With EAM (force field), we obtain for Ni4PdFe (space group P-3m1) (2 + 2 superlattice) a volume of 12 Å³ per atom.

With DFT-PBEsol, we obtain for Y8ON (space group P-1) (2 + 2 superlattice) a volume of 28 Å³ per atom.

With r²SCAN+rVV10+SOC, we obtain for Pb5SnS6 (space group P4/mmm) a volume of 26 Å³ per atom.

With DFT-PBEsol, we obtain for MoWV8 (space group P4/n) (2 + 2 superlattice) a volume of 14 Å³ per atom.

Calculations on RbCsBr2Cl4 (space group R-3m) (1 + 1 superlattice) with PBEsol+D3 yield a volume of 30 Å³ per atom.

Calculations on MnNiS2 (space group P-4m2) with rev-vdW-DF2 yield a volume of 16 Å³ per atom.

Calculations on ScRbS2 (space group R3m) with DFT-PBEsol yield a volume of 24 Å³ per atom. Experiment gives ScRbS2 (R-3m) a volume of 23.98 Å³/atom (293 K, diffraction).

Calculations on LaAuO2 (space group P63/mmc) with DFT-r2SCAN yield a volume of 19 Å³ per atom.

Calculations on W2RhCo (space group P4/mmm) with SevenNet-l3i5 (machine-learned potential) yield a volume of 14 Å³ per atom.

Calculations on CdInSbSe (space group R3m) with DFT-r2SCAN yield a volume of 32 Å³ per atom.

With PET-OMat-S (machine-learned potential), we obtain for Sr2Ni2Cu2SiGe (space group P3m1) (2 + 2 superlattice) a volume of 20 Å³ per atom.

Calculations on Ga2PdLaGe (space group Imm2) with DFT-r2SCAN yield a volume of 20 Å³ per atom.

Calculations on rock-salt MnO (space group Fm-3m) with DFT-PBEsol (remark: not the ground state) yield a volume of 10 Å³ per atom. When it is measured, the volume is 10.97 Å³/atom (diffraction).

With DFT-HSE06, we obtain for SrGeN (space group P4/nmm) a volume of 18 Å³ per atom.

Calculations on Ag2CuNiIn4 (space group P-6m2) (1 + 1 superlattice) with WC yield a volume of 18 Å³ per atom.

Calculations on HgBaGe (space group P63/mmc) with DFT-r2SCAN yield a volume of 30 Å³ per atom.